Calculated properties

In experiments on PbSe (phase not stated), the band gap is 0.27 eV (300 K, at L point). HSE06@PBE gives PbSe (lead selenide) [Cmcm] a computed band gap of 1.24 eV. In experiments on unstrained AlP (cubic, F-43m), the density is 2.4 g/cm³ (300 K). GGA-PBEsol predicts that zincblende aluminum phosphide [F-43m] (-1% isotropic strain within the (110) plane) has a density of 2.382 g/cm³, a mean distance to the nearest neighbour of 2.354 Å, a shortest distance from P to its first shell of neighbours of 2.354 Å, a longest distance from P to its first shell of neighbours of 2.364 Å and a strain normal to the (110) plane of 0.691 %. LDA gives ordered Hf0.5Ti0.5N [Pmmn] (at 1.5 gigapascals) a density of states at the Fermi level of 0.297 states/eV per atom. GGA-PBEsol predicts that ordered BaCl0.4Br1.6 [P4/n] (remark: without LO-TO splitting) has a highest zone-center phonon of 183 cm⁻¹. MACE-MPA-0 (machine-learned potential) predicts that cadmium copper sulfide (CdCuS2) [R3m] has a volume of 21.8 Å³ per atom. GGA-PBEsol gives GaInN2 [C2/m] a density of 7.814 g/cm³, a mean distance to the nearest neighbour of 2.089 Å, a lattice constant a of 16.48 Å, a lattice constant b of 3.155 Å, a lattice constant c of 5.517 Å and a β of the conventional cell of 109.1 °. PBE+U gives AgNiSiO4 [P212121] a lattice constant a of 7.282 Å, a lattice constant b of 7.321 Å and a lattice constant c of 7.472 Å. PET-OMat-S (machine-learned potential) gives TiVMnNi intermetallic [P4mm] a volume of 12.7 Å³ per atom. GGA-PBEsol gives perovskite barium zirconium sulfide (+1.5% isotropic strain within the (010) plane) a volume of 25.0 Å³ per atom. GGA-PBE gives GeSi3 [P-4m2] an elastic Debye temperature of 515.9 K. GGA-PBE gives ordered SrZr0.5Ti0.5O3 [P4/mmm] (remark: doubtful: it includes the strain energy of another functional's geometry) a formation energy of -3.16 eV per atom. GGA-PBEsol predicts that Ti2CN [P4/mmm] (at 8 GPa) has a density of states within about 0.2 eV of the Fermi level of 0.299 states/eV per atom and a mean Fermi velocity of 6.208 10⁵ m/s. GFN1-xTB (tight binding) gives NbMoS4 [R3m] (+1.6% uniaxial strain along [1-100]) a density of states within about 0.2 eV of the Fermi level of 0.754 states/eV per atom, an energy relative to the unstrained cell of 1.638 meV/atom and a uniaxial stress, positive in tension of 1.823 GPa. r²SCAN gives magnesium lutetium oxide (MgLu2O4) [I4/mmm] (remark: doubtful) a hole mass (harmonic mean over directions) of 1.352 m_e. In experiments on unstrained SnSb (Fm-3m), the volume is 28.79 Å³/atom (diffraction). GGA-PBEsol predicts that SnSb [Pmna] (-3% biaxial strain in the (001) plane) has a volume of 26.8 Å³ per atom. GGA-PBEsol predicts that fluorite-type nickel disilicide has a density of states within about 0.2 eV of the Fermi level of 0.298 states/eV per atom, a mean Fermi velocity of 6.649 10⁵ m/s, a shear modulus (Hill average) of 52.17 GPa, a Young's modulus (Hill average) of 141.0 GPa, an elastic constant C11 of 198.1 GPa and an elastic constant C12 of 138.2 GPa. optB88-vdW predicts that ordered Hf0.5Ti0.5Cl4 [P2] (+1.5% uniaxial strain parallel to [001]) has a computed smallest direct gap of 2.292 eV. GGA-PBE predicts that MoSiC2 [P3m1] (P3m1 ordering, 25% unlike pairs) has a density of states within about 0.4 eV of the Fermi level of 0.411 states/eV per atom. LDA predicts that strontium hafnium tin oxide (Sr2HfSnO6) [I4/m] has a volume of 13.0 Å³ per atom. GGA-PBE gives iron nickel boride (FeNi2B3) [C2/m] a volume of 8.0 Å³ per atom. GGA-PBEsol gives gallium aluminum phosphide (Ga2AlP3) [Cmc21] (+1.6% isotropic strain within the (100) plane) a volume of 20.7 Å³ per atom. rev-vdW-DF2 predicts that chromium tantalum telluride (CrTaTe4) [P2/m] has a volume of 26.6 Å³ per atom. MACE-MPA-0 (machine-learned potential) gives PtAl2 (platinum dialuminide) [Fm-3m] (at the lattice parameters of PtIn2) a lowest optical phonon at the zone centre (negative if imaginary) of 99.90 cm⁻¹. r²SCAN gives In3As2Sb [P1] (+1.5% isotropic strain within the (010) plane) an energy relative to the unstrained cell of 4.378 meV/atom and a mean in-plane stress, positive in tension of 1.519 GPa. LDA gives tantalum titanium silicide (TaTiSi2) [Cmmm] (remark: doubtful: it includes the strain energy of another functional's geometry) a formation energy of -0.43 eV per atom. As measured, YN (Fm-3m) has a volume of 14.50 Å³/atom (diffraction). GGA-PBE gives rocksalt yttrium nitride a volume of 14.7 Å³ per atom. LAK gives Cd2SeTe [R3m] (-1% biaxial strain in the (0001) plane) a computed smallest direct gap of 0.777 eV. bond-order (force field) gives cadmoselite (cadmium selenide) (+1.6% isotropic strain within the (0001) plane) a lowest optical phonon at the zone centre (negative if imaginary) of 60.30 cm⁻¹. GGA-PBE predicts that MgO2 (magnesium peroxide) [R-3m] ([1-100]–[0001] shear strain: +3.6%) has an energy relative to the unstrained cell of 2.354 meV/atom and a shear stress of 2.029 GPa. vdW-DF-cx predicts that ordered Sn0.25Ge0.75 [P3m1] (+0.5% isotropic strain within the (11-20) plane) has a density of states within about 0.2 eV of the Fermi level of 0.071 states/eV per atom, an energy relative to the unstrained cell of 0.520 meV/atom and a mean in-plane stress, positive in tension of 0.600 GPa. PBE+D3(BJ) gives titanium tin telluride (TiSn2Te6) [P-3m1] a density of 6.785 g/cm³, a mean distance to the nearest neighbour of 2.896 Å, a lattice constant a of 3.967 Å, a lattice constant c of 18.87 Å and a mean distance from the Te site to its 3 nearest neighbours of 2.901 Å. GGA-PBEsol predicts that In3GaAsBi3 [Pmm2] has a computed band gap of 0.00 eV.